Computed values

cubic potassium cadmium fluoride
functional: DFT-PBEsol
bulk modulus B_0: 62 GPa

monoclinic CaBaHfZrO6 in Pm, [100] axis strained uniaxially by +1%
functional: DFT-PBEsol
remark: doubtful
orientationally averaged effective hole mass (harmonic average): 2.109 mₑ

hexagonal K5NaSe3 in P-62m
functional: DFT (LDA)
calculated E_g (direct): 0.983 eV

TaNb3Co8 in P3m1, spins ferromagnetic
functional: DFT-r2SCAN
electronic DOS in a window of about ±0.4 eV centered on the Fermi energy: 1.290 states/eV per atom
degree of spin polarisation around E_F: -11.70 %
maximum atom-resolved spin moment: 1.580 μ_B

hexagonal MoNbS2Se2 in P-6m2
functional: DFT-PBE
remark: doubtful: it includes the strain energy of another functional's geometry
E_form: -0.8 eV/atom

InN (indium nitride), (11-20) plane strained biaxially by -2.25%
functional: DFT-PBEsol
remark: without LO-TO splitting
top zone-centre optical mode: 574 cm-1
measured: InN (F-43m): highest zone-centre phonon 457 cm⁻¹ (film, Raman scattering)

trigonal ScGe2SbS5 in P3m1, (0001) plane strained biaxially by +2%
functional: rev-vdW-DF2
E(ε) − E(0): 6.006 meV atom⁻¹
avg. in-plane stress (+ = tension): 2.286 GPa

WO3 in P4/nmm, +3% shear strain between [001] and [110]
functional: PET-OMat-S (machine-learned potential)
E(ε) − E(0): 3.049 meV atom⁻¹
shearing stress: 2.076 GPa